Sr2ZrPbO6 [P4/mmm]
functional: MACE-MPA-0 (machine-learned potential)
elastic constant C44: 57.62 GPa
Poisson's ratio (Hill average): 0.275
longitudinal speed of sound in a polycrystal: 6.006 km/s
transverse speed of sound in a polycrystal: 3.348 km/s
elastic Debye temperature: 447.6 K

Te-I
functional: DFT-PBEsol
elastic constant C44: 45.77 GPa
Poisson's ratio (Hill average): 0.235
longitudinal speed of sound in a polycrystal: 3.206 km/s
transverse speed of sound in a polycrystal: 1.887 km/s
elastic Debye temperature: 196.0 K
experiment: C44 30.94 GPa (single crystal), Poisson's ratio 0.33 (hexagonal), longitudinal speed of sound 2610 m/s (hexagonal, 293 K), transverse speed of sound 1.41 km/s (polycrystal, 98% dense, ultrasonic pulse-echo), Debye temperature 153 K (trigonal)

tetragonal NiAl [P4/mmm, tetragonal], in the unit cell of AlCu
functional: SevenNet-l3i5 (machine-learned potential)
remark: doubtful: it relaxed to a cell whose proportions differ from the given one's by over 8%
elastic constant C44: 33.46 GPa
Poisson's ratio (Hill average): 0.338
longitudinal speed of sound in a polycrystal: 5.387 km/s
transverse speed of sound in a polycrystal: 2.668 km/s
elastic Debye temperature: 375.0 K
experiment: NiAl (Pm-3m): Poisson's ratio 0.31 (single crystal, aggregate average of measured single-crystal constants)

rhombohedral ZnMg4O5 [R-3m, rhombohedral]
functional: rigid-ion Morse (force field)
elastic constant C44: 99.95 GPa
Poisson's ratio (Hill average): 0.251
longitudinal speed of sound in a polycrystal: 8.516 km/s
transverse speed of sound in a polycrystal: 4.911 km/s
elastic Debye temperature: 768.4 K

Sr2ZrHfO6 [P4mm]
functional: SevenNet-0 (machine-learned potential)
elastic constant C44: 48.48 GPa
Poisson's ratio (Hill average): 0.295
longitudinal speed of sound in a polycrystal: 6.273 km/s
transverse speed of sound in a polycrystal: 3.380 km/s
elastic Debye temperature: 460.1 K

hexagonal AuAgSr2P2 [P-6m2, hexagonal]
functional: PET-OMat-S (machine-learned potential)
elastic constant C44: 28.89 GPa

tetragonal Hg4MgSe5 [I-4m2, tetragonal]
functional: DFT-PBEsol
elastic constant C44: 21.26 GPa
Poisson's ratio (Hill average): 0.371
longitudinal speed of sound in a polycrystal: 3.115 km/s
transverse speed of sound in a polycrystal: 1.409 km/s
elastic Debye temperature: 155.0 K

hexagonal GaNi6Si2 [P-62m, hexagonal]
functional: PET-OMat-S (machine-learned potential)
elastic constant C44: 91.68 GPa
Poisson's ratio (Hill average): 0.324
longitudinal speed of sound in a polycrystal: 6.054 km/s
transverse speed of sound in a polycrystal: 3.092 km/s
elastic Debye temperature: 459.6 K